Calculated properties

## trigonal HfMo$_{2}$Si$_{2}$C$_{5}$ (space group P3m1)
OFR2 results
volume: 12.4 Å³/atom

## CaIrO3-type iron(III) oxide
PBEsol results
remark: doubtful
volume: 8.6 Å³/atom
measured: Fe2O3 (R-3c): volume 10.04 Å³/atom (diffraction)

## B20 PtAl (space group P2$_{1}$3), -1.6% uniaxial strain along [001]
PBEsol+SOC results
volume: 14.3 Å³/atom

## monoclinic C$_{16}$H$_{28}$N$_{2}$O$_{2}$Hg (space group C2)
r2SCAN+rVV10 results
volume: 8.6 Å³/atom

## triclinic P$_{4}$SeO$_{7}$ (space group P$\bar{1}$), at 6 GPa
rev-vdW-DF2 results
volume: 12.7 Å³/atom

## tetragonal Mg$_{2}$CdHgTe$_{4}$ (space group I$\bar{4}$), +1.5% biaxial strain in the (001) plane
r2SCAN results
volume: 34.8 Å³/atom

## monoclinic Ge$_{8}$Bi$_{2}$AsP$_{3}$ (space group Pm)
r2SCAN results
volume: 20.8 Å³/atom

## Cd2GeSe4 (space group Ama2)
MACE-MPA-0 (machine-learned potential) results
volume: 29.1 Å³/atom

## SnS (space group P4/nmm), started as P4/nmm
r2SCAN+rVV10 results
volume: 25.3 Å³/atom
measured: SnS (Pnma): volume 24.31 Å³/atom (diffraction)

## La4SnAsTe2 (space group P2/m)
r2SCAN results
volume: 33.8 Å³/atom

## UFe2P2 (space group P4/nmm, tetragonal), biaxially strained by +1.5% in the (001) plane
r2SCAN results
remark: doubtful
volume: 14.3 Å³/atom

## rhombohedral Na$_{2}$LiWO$_{3}$F$_{3}$ (space group R3)
r2SCAN results
volume: 12.2 Å³/atom

## hexagonal B$_{2}$F$_{3}$I$_{3}$ (space group P$\bar{6}$), at 1 GPa
LDA results
volume: 23.4 Å³/atom

## Cu2HfTe3 (space group C2/m), -2.4% uniaxial strain along [100]
HSE06 results
volume: 24.7 Å³/atom
measured: unstrained Cu2HfTe3 (C2/m): volume 24.42 Å³/atom (diffraction)

## cubic cobalt (Co) (space group Fm$\bar{3}$m)
MACE-MPA-0 (machine-learned potential) results
volume: 10.9 Å³/atom
measured: volume 11.13 Å³/atom (291 K, diffraction)

## monoclinic Ag$_{2}$ZnSiO$_{4}$ (space group Pc), +1% biaxial strain in the (010) plane
PBEsol results
volume: 12.9 Å³/atom
measured: unstrained Ag2ZnSiO4 (Pc): volume 12.98 Å³/atom (diffraction)